crystal  space group  case  observed  functional  remark  result
ScPdAs  F-43m  -  -  r²SCAN  -  mean atomic volume 19.0 Å³ per atom
SrBr3  P-1  -  -  SOGGA11-X  -  theoretical smallest valence-to-conduction band gap at the same k-point 4.285 eV
Br2ICl  C2/m  -3% biaxial strain in the (001) plane  -  HSE06+D3  -  longest Br bond length in the first coordination shell 2.703 Å; (001) out-of-plane strain 3.023 %
Pb4S7O  P1  -  -  GAM  doubtful: it includes the strain energy of another functional's geometry  formation enthalpy -0.26 eV per atom
Ba2Sr2Ti2Te7Se  P1  -  -  HSE  -  theoretical density 4.937 g/cm^3; average nearest-neighbor distance ⟨d_NN⟩ 2.775 Å; unit-cell parameter a 7.541 Å; b-axis length 7.549 Å; c-axis lattice parameter 9.429 Å; average distance from Se to the nearest atom 2.361 Å
InCoPt2  P4/mmm  -  -  MS1  -  mean density of states in a window of roughly ±0.2 eV centred on E_F 0.428 states/eV per atom; average electron speed at the Fermi level 4.206 10⁵ m/s; spin polarization around the Fermi energy -46.15 %; maximum atom-resolved spin moment 1.914 Bohr magnetons
ordered VSi0.75Ge0.25  R3  -  -  PET-OMAD-S (machine-learned potential)  -  mean atomic volume 13.2 Å³ per atom
TiTe2 (titanium ditelluride)  Fd-3m  -  TiTe2 (P-3m1): band gap 0 eV (metallic, no gap)  SCAN  -  theoretical band-gap energy 0.00 eV